tetragonal NbMo<sub>3</sub> [#123]; DFT (LDA); density of states within about 0.2 eV of the Fermi level: 0.503 states/eV per atom; mean Fermi velocity: 7.275 10⁵ m/s
hexagonal LiAgGe [#186], in the LiGaGe lattice; DFT (LDA); density of states within about 0.2 eV of the Fermi level: 0.369 states/eV per atom
trigonal WSi<sub>3</sub>C<sub>4</sub> [#156]; DFT (LDA); density of states within about 0.2 eV of the Fermi level: 0.221 states/eV per atom
bcc Ta; DFT-PBEsol; density of states within about 0.2 eV of the Fermi level: 1.304 states/eV per atom; mean Fermi velocity: 6.130 10⁵ m/s; Drude plasma energy (mean over directions): 9.081 eV; resistivity times mean free path, ρλ (mean over directions): 4.131 10⁻¹⁶ Ω m² [experimental value: plasma energy 6.2 eV]
cubic Ca<sub>3</sub>GeAs [#221]; DFT-PBEsol; density of states within about 0.2 eV of the Fermi level: 0.921 states/eV per atom; shear modulus (Hill average): 20.16 GPa; Young's modulus (Hill average): 50.70 GPa; elastic constant C11: 85.95 GPa; elastic constant C12: 9.31 GPa; elastic constant C44: 12.72 GPa
rutile-type IrO<sub>2</sub>; DFT (LDA); density of states within about 0.2 eV of the Fermi level: 0.455 states/eV per atom
delta′-LiAl<sub>3</sub>; DFT-r2SCAN; density of states within about 0.2 eV of the Fermi level: 0.299 states/eV per atom; mean Fermi velocity: 12.20 10⁵ m/s; shear modulus (Hill average): 47.55 GPa; Young's modulus (Hill average): 116.2 GPa; elastic constant C11: 136.8 GPa; elastic constant C12: 35.89 GPa
ZrRu3 [Pm-3m]; RPBE+SOC; density of states within about 0.2 eV of the Fermi level: 1.073 states/eV per atom; mean Fermi velocity: 4.693 10⁵ m/s
cubic Li<sub>2</sub>AuIn [#216]; SCAN; density of states within about 0.2 eV of the Fermi level: 0.287 states/eV per atom; mean Fermi velocity: 11.21 10⁵ m/s
3R-CaSi<sub>2</sub> [#166]; vdW-DF-C09; density of states within about 0.2 eV of the Fermi level: 0.232 states/eV per atom; mean Fermi velocity: 4.160 10⁵ m/s
trigonal Ni<sub>2</sub>Ga<sub>3</sub> [#164]; DFT-PBE; density of states within about 0.2 eV of the Fermi level: 0.281 states/eV per atom
trigonal SrSi<sub>2</sub> [#164]; WC; density of states within about 0.2 eV of the Fermi level: 0.219 states/eV per atom; mean Fermi velocity: 6.275 10⁵ m/s; shear modulus (Hill average): 34.94 GPa; Young's modulus (Hill average): 87.20 GPa; elastic constant C11: 128.6 GPa; elastic constant C12: 47.12 GPa
body-centered cubic Rb; AM05; density of states within about 0.2 eV of the Fermi level: 0.900 states/eV per atom; mean Fermi velocity: 7.357 10⁵ m/s; shear modulus (Hill average): 0.92 GPa; Young's modulus (Hill average): 2.49 GPa; elastic constant C11: 3.01 GPa; elastic constant C12: 2.54 GPa [experimental value: shear modulus 0.91 GPa (bcc, 298 K), Young's modulus 2.35 GPa (bcc), C11 3.42 GPa (6 K), C12 2.5 GPa (bcc, 298 K)]
hexagonal NbN [#186]; DFT-r2SCAN; density of states within about 0.2 eV of the Fermi level: 0.255 states/eV per atom; mean Fermi velocity: 3.239 10⁵ m/s; energy relative to the P63/mmc structure: 408.0 meV/atom
LaCu2 [P6/mmm], +1.6% uniaxial strain along [0001]; DFT-PBE; density of states within about 0.2 eV of the Fermi level: 0.602 states/eV per atom; mean Fermi velocity: 5.465 10⁵ m/s; energy relative to the unstrained cell: 0.941 meV/atom; uniaxial stress, positive in tension: 0.834 GPa
Pt, +2.4% [110]/[001] shear strain; DFT-PBE; density of states within about 0.2 eV of the Fermi level: 1.758 states/eV per atom; mean Fermi velocity: 4.300 10⁵ m/s; Drude plasma energy (mean over directions): 8.858 eV; resistivity times mean free path, ρλ (mean over directions): 3.562 10⁻¹⁶ Ω m² [experimental value: unstrained Pt (fcc, Fm-3m): plasma energy 5.15 eV (optical)]
hexagonal AlCu [#187]; DFT-PBE; density of states within about 0.2 eV of the Fermi level: 0.240 states/eV per atom; mean Fermi velocity: 8.674 10⁵ m/s; Drude plasma energy (mean over directions): 6.382 eV; Drude plasma energy (in the basal plane): 6.356 eV; Drude plasma energy (along c): 6.432 eV; resistivity times mean free path, ρλ (mean over directions): 12.25 10⁻¹⁶ Ω m²
beta-brass (CuZn); DFT-PBE; density of states within about 0.2 eV of the Fermi level: 0.253 states/eV per atom; mean Fermi velocity: 13.44 10⁵ m/s; Drude plasma energy (mean over directions): 9.568 eV; resistivity times mean free path, ρλ (mean over directions): 7.307 10⁻¹⁶ Ω m²
tetragonal RuNiGe<sub>2</sub> [#123]; DFT-r2SCAN; density of states within about 0.2 eV of the Fermi level: 0.464 states/eV per atom; mean Fermi velocity: 4.513 10⁵ m/s
tetragonal OsO<sub>2</sub> [#136]; DFT-r2SCAN (remark: doubtful); density of states within about 0.2 eV of the Fermi level: 0.370 states/eV per atom
WGeSi [P4/nmm]; DFT-PBEsol; density of states within about 0.2 eV of the Fermi level: 0.168 states/eV per atom; shear modulus (Hill average): 170.2 GPa; Young's modulus (Hill average): 401.3 GPa; elastic constant C11: 393.5 GPa; elastic constant C12: 124.9 GPa; elastic constant C13: 99.39 GPa
rhombohedral Sb, +2% (10-10) biaxial strain, out-of-plane dimension fixed; WC (remark: doubtful); density of states within about 0.2 eV of the Fermi level: 0.070 states/eV per atom
hexagonal SrPd<sub>5</sub> [#191]; rSCAN; density of states within about 0.2 eV of the Fermi level: 0.877 states/eV per atom
orthorhombic NbTaMo<sub>2</sub> [#65]; DFT-PBEsol; density of states within about 0.2 eV of the Fermi level: 0.663 states/eV per atom; mean Fermi velocity: 6.318 10⁵ m/s; shear modulus (Hill average): 82.06 GPa; Young's modulus (Hill average): 220.8 GPa; Poisson's ratio (Hill average): 0.345; longitudinal speed of sound in a polycrystal: 5.414 km/s
beta-Sn [I41/amd]; DFT (LDA); density of states within about 0.2 eV of the Fermi level: 0.472 states/eV per atom; mean Fermi velocity: 12.83 10⁵ m/s
trigonal AgPdSn<sub>2</sub> [#164]; DFT-r2SCAN; density of states within about 0.2 eV of the Fermi level: 0.343 states/eV per atom; mean Fermi velocity: 10.16 10⁵ m/s; shear modulus (Hill average): 22.68 GPa; Young's modulus (Hill average): 62.52 GPa; elastic constant C11: 104.5 GPa; elastic constant C12: 85.03 GPa
tetragonal TaRhCo<sub>2</sub> [#123]; DFT (LDA); density of states within about 0.2 eV of the Fermi level: 0.841 states/eV per atom; mean Fermi velocity: 3.195 10⁵ m/s
bcc Na, (110) in-plane biaxial strain of -1%; DFT-PBE; density of states within about 0.2 eV of the Fermi level: 0.455 states/eV per atom; mean Fermi velocity: 10.76 10⁵ m/s; Drude plasma energy (mean over directions): 6.055 eV; resistivity times mean free path, ρλ (mean over directions): 13.92 10⁻¹⁶ Ω m² [experimental value: unstrained Na (Im-3m): plasma energy 5.91 eV (from optical plasma edge, core polarisation neglected)]
AlB2-type NbB<sub>2</sub> [#191], +1% axial strain along [0001] at fixed cross-section; DFT (LDA); density of states within about 0.2 eV of the Fermi level: 0.341 states/eV per atom; mean Fermi velocity: 8.221 10⁵ m/s
hexagonal TaSiC<sub>2</sub> [#187]; DFT-r2SCAN; density of states within about 0.2 eV of the Fermi level: 0.393 states/eV per atom; Drude plasma energy (mean over directions): 6.266 eV; Drude plasma energy (in the basal plane): 6.216 eV; Drude plasma energy (along c): 6.366 eV; resistivity times mean free path, ρλ (mean over directions): 8.957 10⁻¹⁶ Ω m²; resistivity times mean free path, ρλ (in the basal plane): 9.102 10⁻¹⁶ Ω m²
cubic TiH<sub>2</sub>, pressure: 6 GPa; DFT-PBEsol; density of states within about 0.2 eV of the Fermi level: 0.543 states/eV per atom; mean Fermi velocity: 1.992 10⁵ m/s; elastic constant C11: 143.2 GPa; elastic constant C12: 190.2 GPa; elastic constant C44: -18.24 GPa
trigonal HfNbC<sub>2</sub> [#164]; DFT-PBEsol; density of states within about 0.2 eV of the Fermi level: 0.333 states/eV per atom; mean Fermi velocity: 5.278 10⁵ m/s; shear modulus (Hill average): 154.5 GPa; Young's modulus (Hill average): 385.7 GPa; elastic constant C11: 471.4 GPa; elastic constant C12: 135.3 GPa